1. BaClI (F-43m): GW (G₀W₀@LDA) computed band gap 6.5 eV
2. ordered Si0.625Ge0.375 (P-43m): PBE0@PBE computed band gap 1.7 eV
3. RbAuSe (Cmcm), (100) plane strained biaxially by +2.4%: HSE06@PBE computed band gap 2.6 eV
4. MoSSe (P-6m2), (0001) plane strained biaxially by -2%: PBE0 computed band gap 2.0 eV [measured: MoSSe (P3m1): optical gap = 1.68 eV (film, 1 layer, photoluminescence)]
5. akimotoite (MgSiO3) (R-3): GW (G₀W₀@PBE) computed band gap 8.5 eV [measured: MgSiO3 (enstatite, Pbca): band gap = 8.8 eV (300 K, normal-incidence specular reflectance)]
6. GaSbSe3 (Immm): DFT-PBE computed band gap 0.0 eV
7. ordered Hf0.5Zr0.5S2 (P2/m), (100) plane strained biaxially by -1%: WC computed band gap 0.6 eV
8. tetragonal CrB (I41/amd), -0.5% uniaxial strain along [100]: DFT-PBE computed band gap 0.0 eV [measured: unstrained CrB (orthorhombic, Bf type, Cmcm): band gap = 0 eV (metallic, no gap)]
9. LaAgO2 (R-3m), P = 5 GPa: PBE+SOC computed band gap 2.9 eV
10. PtSn4 (P4/nbm), in the PtPb4 lattice: DFT-PBE computed band gap 0.0 eV [measured: unstrained PtSn4 (orthorhombic PtSn4 type, Ccce): band gap = 0 eV (metallic, no gap)]
11. Sr2GaTaO6 (Fm-3m), +2% biaxial strain in the (110) plane: DFT-PBE computed band gap 3.9 eV
12. B1 AgBr: GW (G₀W₀@PBE) computed band gap 1.7 eV [measured: band gap = 2.6 eV (optical excitation energy)]
13. Ge2Sb2Se5 (P-3m1): DFT-HSE06 computed band gap 0.4 eV
14. purple plague (Al2Au) (Fm-3m): BLYP computed band gap 0.0 eV [measured: band gap = 0 eV (a metal, no gap)]
15. InAlN2 (Cm): revTPSS computed band gap 1.1 eV [measured: Al0.5In0.5N (alloy, wurtzite, P63mc): optical gap = 2.56 eV (film, sputtered on sapphire, degenerate n-type 10^20-10^21 cm-3, Burstein-Moss shifted)]
16. GaN, biaxially strained by +2.4% in the (11-20) plane, cell otherwise fixed: WC computed band gap 1.2 eV [measured: unstrained GaN (P63mc): band gap = 3.39 eV (bulk)]
17. ordered Hf0.5Zr0.5SiO4 (I-4m2): optB86b-vdW computed band gap 4.7 eV
18. ZrWTe8 (P422), biaxially strained by +3.6% in the (001) plane, cell otherwise fixed: DFT-PBEsol computed band gap 0.0 eV
19. V2RuNiSi2 (R3m): SCAN computed band gap 0.4 eV
20. HfWO5 (Pmn2_1), P = 5 GPa: PBE0@PBE computed band gap 3.1 eV
21. Ta8CN7 (Pm): DFT-PBEsol computed band gap 0.0 eV
22. VAu4 (I4/m), biaxially strained by +2.4% in the (110) plane, cell otherwise fixed: DFT (LDA) computed band gap 0.0 eV
23. rock-salt CsF (Fm-3m), at 4 GPa: GW (G₀W₀@PBE) computed band gap 8.3 eV [measured: CsF (rocksalt, Fm-3m) at ambient pressure: band gap = 9.9 eV]
24. GeSb2Se4 (R-3m), biaxially strained by +1.5% in the (0001) plane, cell otherwise fixed: DFT-r2SCAN computed band gap 0.0 eV
25. CdCl2 (Pnnm), on the lattice of CaCl2: DFT (LDA) computed band gap 2.2 eV [measured: unstrained CdCl2 (phase not stated): band gap = 6.7 eV (35 K, approximate, onset of interband transition above exciton peak, reflectance)]
26. Na2Si2O5 (P4/mmm), (100) plane strained biaxially by +0.5%: HSEsol computed band gap 2.9 eV
27. In2NCl (P3m1): DFT-HSE06 (remark: doubtful: the step to a band edge, which was taken from another method's bands, may not hold here) computed band gap 0.0 eV
28. Ba2Zr2Pt3O8 (I4/mmm), in the Ba2Zr2Ni3O8 lattice: DFT-PBEsol computed band gap 0.0 eV
29. Si5C3 (Cm), +2.25% shear strain between [001] and [010]: optB88-vdW computed band gap 0.0 eV
30. Sc2H3P3O9 (P6_3/m), (0001) plane strained biaxially by +2.4%: DFT-PBE computed band gap 4.6 eV
31. B1 RbBr: PBEsol+SOC computed band gap 4.1 eV [measured: optical gap = 6.6 eV (lowest absorption peak)]
32. normal spinel Mg2SnO4: DFT-r2SCAN computed band gap 2.7 eV